DFT results

compound & space group & system & experimental value & theory & remark & result \\
\hline
ZrMo2 & Fd-3m & on the lattice of ZrZn2 & - & WC & - & electronic density of states near the Fermi level (within about 0.2 eV) 0.499 states/eV per atom \\
B2 CoAl & Pm-3m & - & - & PBEsol & - & electronic density of states near the Fermi level (within about 0.2 eV) 0.402 states/eV per atom; polarization-averaged intraband plasma energy 4.035 eV; ρ_0λ averaged over transport directions 16.96 10⁻¹⁶ Ω m² \\
CaCu5-type Cu5La & P6/mmm & - & - & PBEsol & - & electronic density of states near the Fermi level (within about 0.2 eV) 0.661 states/eV per atom; polarization-averaged intraband plasma energy 4.950 eV; basal-plane Drude plasma energy ħω_p 3.976 eV; unscreened plasma frequency along c 6.472 eV; ρ_0λ averaged over transport directions 10.28 10⁻¹⁶ Ω m²; ρλ perpendicular to the c-axis 14.09 10⁻¹⁶ Ω m² \\
L11 CuPt & - & - & - & r2SCAN & - & electronic density of states near the Fermi level (within about 0.2 eV) 0.389 states/eV per atom; Fermi velocity averaged over the Fermi surface 7.971 10⁵ m/s; polarization-averaged intraband plasma energy 7.219 eV; basal-plane Drude plasma energy ħω_p 8.090 eV; unscreened plasma frequency along c 5.043 eV; ρ_0λ averaged over transport directions 8.100 10⁻¹⁶ Ω m² \\
SnPdMgCu & F-43m & - & - & r2SCAN & - & electronic density of states near the Fermi level (within about 0.2 eV) 0.233 states/eV per atom; Fermi velocity averaged over the Fermi surface 11.64 10⁵ m/s \\
rocksalt YSe & - & - & - & r2SCAN & - & electronic density of states near the Fermi level (within about 0.2 eV) 0.489 states/eV per atom; Fermi velocity averaged over the Fermi surface 8.621 10⁵ m/s; polarization-averaged intraband plasma energy 6.472 eV; ρ_0λ averaged over transport directions 10.69 10⁻¹⁶ Ω m² \\
Ba-122 (Fe2BaAs2) & - & - & - & PBEsol & - & electronic density of states near the Fermi level (within about 0.2 eV) 0.665 states/eV per atom \\
Ag3Au & Fm-3m & on the lattice of Li3Au & - & PBEsol & - & electronic density of states near the Fermi level (within about 0.2 eV) 0.244 states/eV per atom; Fermi velocity averaged over the Fermi surface 13.86 10⁵ m/s; stiffness matrix element C11 226.1 GPa; stiffness matrix element C12 239.6 GPa; stiffness matrix element C44 121.0 GPa \\
AlB2-type ZrB2 & - & - & - & RPBE & - & electronic density of states near the Fermi level (within about 0.2 eV) 0.100 states/eV per atom; polarization-averaged intraband plasma energy 4.376 eV; basal-plane Drude plasma energy ħω_p 4.428 eV; unscreened plasma frequency along c 4.272 eV; ρ_0λ averaged over transport directions 23.02 10⁻¹⁶ Ω m²; ρλ perpendicular to the c-axis 22.56 10⁻¹⁶ Ω m² \\
Heusler AlPd2Sc & - & - & - & LDA (VWN) & - & electronic density of states near the Fermi level (within about 0.2 eV) 0.474 states/eV per atom; Fermi velocity averaged over the Fermi surface 6.344 10⁵ m/s \\
L10 AuCu & P4/mmm & - & - & PBE & - & electronic density of states near the Fermi level (within about 0.2 eV) 0.313 states/eV per atom; Fermi velocity averaged over the Fermi surface 10.98 10⁵ m/s \\
Si5Sn & R32 & - & - & PBE+rVV10L & - & electronic density of states near the Fermi level (within about 0.2 eV) 0.427 states/eV per atom \\
rocksalt ZnTe & - & - & ZnTe (F-43m): shear modulus = 23.4 GPa, Young's modulus = 61.1 GPa, Poisson's ratio = 0.3 & PBEsol & - & electronic density of states near the Fermi level (within about 0.2 eV) 0.487 states/eV per atom; Fermi velocity averaged over the Fermi surface 6.774 10⁵ m/s; Voigt–Reuss–Hill shear modulus 26.13 GPa; isotropic Young's modulus in the Voigt–Reuss–Hill (VRH) scheme 69.13 GPa; total energy per atom referenced to the zinc-blende (B3) structure 240.0 meV per atom; Poisson's ratio (Hill) 0.323 \\
Cr & Im-3m & - & shear modulus = 117 GPa (bcc), Young's modulus = 279 GPa (293 K), C11 = 350 GPa (bcc, single crystal, 298 K), C12 = 68 GPa (bcc, single crystal, 300 K, adiabatic) & PBEsol & - & electronic density of states near the Fermi level (within about 0.2 eV) 0.688 states/eV per atom; Fermi velocity averaged over the Fermi surface 5.404 10⁵ m/s; Voigt–Reuss–Hill shear modulus 133.2 GPa; isotropic Young's modulus in the Voigt–Reuss–Hill (VRH) scheme 345.6 GPa; stiffness matrix element C11 540.5 GPa; stiffness matrix element C12 156.9 GPa \\
Cu2Ge & P4/nmm & at the lattice parameters of Cu2Sb & - & PBE & - & electronic density of states near the Fermi level (within about 0.2 eV) 0.414 states/eV per atom \\
Li & Im-3m & at 3 GPa & Li (A2, Im-3m) at ambient pressure: C12 = 11 GPa (single crystal, 298 K, adiabatic); Li (Im-3m) at ambient pressure: Young's modulus = 7.82 GPa (acoustic pulse-echo), C11 = 13.36 GPa (single crystal, 300 K); Li (β (bcc, A2), Im-3m) at ambient pressure: shear modulus = 4.2 GPa & PBE & - & electronic density of states near the Fermi level (within about 0.2 eV) 0.462 states/eV per atom; Fermi velocity averaged over the Fermi surface 8.254 10⁵ m/s; Voigt–Reuss–Hill shear modulus 4.52 GPa; isotropic Young's modulus in the Voigt–Reuss–Hill (VRH) scheme 12.74 GPa; stiffness matrix element C11 24.07 GPa; stiffness matrix element C12 22.96 GPa \\
AlWHfC & P-6m2 & - & - & PBE & - & electronic density of states near the Fermi level (within about 0.2 eV) 0.546 states/eV per atom \\
NiAs-type SnPt & P63/mmc & - & - & optB88-vdW & - & electronic density of states near the Fermi level (within about 0.2 eV) 0.410 states/eV per atom; Fermi velocity averaged over the Fermi surface 8.914 10⁵ m/s \\
AlB2-type TaB2 & - & -3.6% axial strain along [11-20] at fixed cross-section & - & r2SCAN & - & electronic density of states near the Fermi level (within about 0.2 eV) 0.313 states/eV per atom; Fermi velocity averaged over the Fermi surface 9.231 10⁵ m/s; polarization-averaged intraband plasma energy 9.586 eV; ρ_0λ averaged over transport directions 5.647 10⁻¹⁶ Ω m²; ΔE vs. the undeformed cell 25.09 meV per atom; σ_uniaxial (tensile > 0) -25.67 GPa \\
CsCl-type RuTi & - & +2% equibiaxial strain in (110) & - & PBE & - & electronic density of states near the Fermi level (within about 0.2 eV) 0.261 states/eV per atom; Fermi velocity averaged over the Fermi surface 6.830 10⁵ m/s; ΔE vs. the undeformed cell 12.70 meV per atom; avg. in-plane stress (+ = tension) 6.727 GPa \\
AlB2-type NbB2 & - & at 8 GPa & - & rev-vdW-DF2 & - & electronic density of states near the Fermi level (within about 0.2 eV) 0.333 states/eV per atom; Fermi velocity averaged over the Fermi surface 8.394 10⁵ m/s \\
Ru3Cu & P-6m2 & - & - & PBE & - & electronic density of states near the Fermi level (within about 0.2 eV) 0.730 states/eV per atom; Fermi velocity averaged over the Fermi surface 5.086 10⁵ m/s \\
rocksalt ScP & - & - & - & vdW-DF-C09 & - & electronic density of states near the Fermi level (within about 0.2 eV) 0.131 states/eV per atom \\
ε-TiH2 & I4/mmm & at 7.5 GPa & - & r2SCAN & - & electronic density of states near the Fermi level (within about 0.2 eV) 0.287 states/eV per atom; Fermi velocity averaged over the Fermi surface 3.099 10⁵ m/s; polarization-averaged intraband plasma energy 3.403 eV; basal-plane Drude plasma energy ħω_p 3.330 eV; unscreened plasma frequency along c 3.543 eV; ρ_0λ averaged over transport directions 15.80 10⁻¹⁶ Ω m² \\
LaAuGe & P63mc & +1.6% uniaxial strain along [0001] & - & revPBE & doubtful & electronic density of states near the Fermi level (within about 0.2 eV) 0.310 states/eV per atom \\
AgSc3N & Pm-3m & - & - & LDA & - & electronic density of states near the Fermi level (within about 0.2 eV) 1.410 states/eV per atom \\
CdPd2Ca2 & Immm & - & - & LDA & - & electronic density of states near the Fermi level (within about 0.2 eV) 0.405 states/eV per atom \\
rocksalt LaSe & - & +1.5% biaxial strain in (001), no Poisson relaxation & - & r2SCAN & - & electronic density of states near the Fermi level (within about 0.2 eV) 0.588 states/eV per atom; Fermi velocity averaged over the Fermi surface 7.002 10⁵ m/s; polarization-averaged intraband plasma energy 5.528 eV; basal-plane Drude plasma energy ħω_p 5.467 eV; unscreened plasma frequency along c 5.649 eV; ρ_0λ averaged over transport directions 12.09 10⁻¹⁶ Ω m² \\
AlRhRuTa & P4mm & - & - & PBEsol & - & electronic density of states near the Fermi level (within about 0.2 eV) 0.588 states/eV per atom; Fermi velocity averaged over the Fermi surface 4.408 10⁵ m/s; Voigt–Reuss–Hill shear modulus 95.36 GPa; isotropic Young's modulus in the Voigt–Reuss–Hill (VRH) scheme 252.2 GPa; stiffness matrix element C11 355.7 GPa; stiffness matrix element C12 152.6 GPa \\
CsCl-type AgLi & Pm-3m & - & - & r2SCAN & - & electronic density of states near the Fermi level (within about 0.2 eV) 0.277 states/eV per atom; Fermi velocity averaged over the Fermi surface 10.75 10⁵ m/s; polarization-averaged intraband plasma energy 7.745 eV; ρ_0λ averaged over transport directions 9.768 10⁻¹⁶ Ω m² \\
NiAl & P4/mmm & on the lattice of TiAl & - & PW91 & - & electronic density of states near the Fermi level (within about 0.2 eV) 0.659 states/eV per atom; Fermi velocity averaged over the Fermi surface 4.585 10⁵ m/s; largest on-site spin moment 0.000 μ_B \\
Pt & Fm-3m & -1.5% biaxial strain in the (001) plane & unstrained Pt (Fm-3m): plasma energy = 5.15 eV (Drude fit by eye to infrared optical constants), plasma energy = 6.6 eV (300 K, infrared Drude fit) & LDA & - & electronic density of states near the Fermi level (within about 0.2 eV) 1.752 states/eV per atom; Fermi velocity averaged over the Fermi surface 4.331 10⁵ m/s; polarization-averaged intraband plasma energy 9.038 eV; basal-plane Drude plasma energy ħω_p 9.071 eV; unscreened plasma frequency along c 8.971 eV; ρ_0λ averaged over transport directions 3.441 10⁻¹⁶ Ω m² \\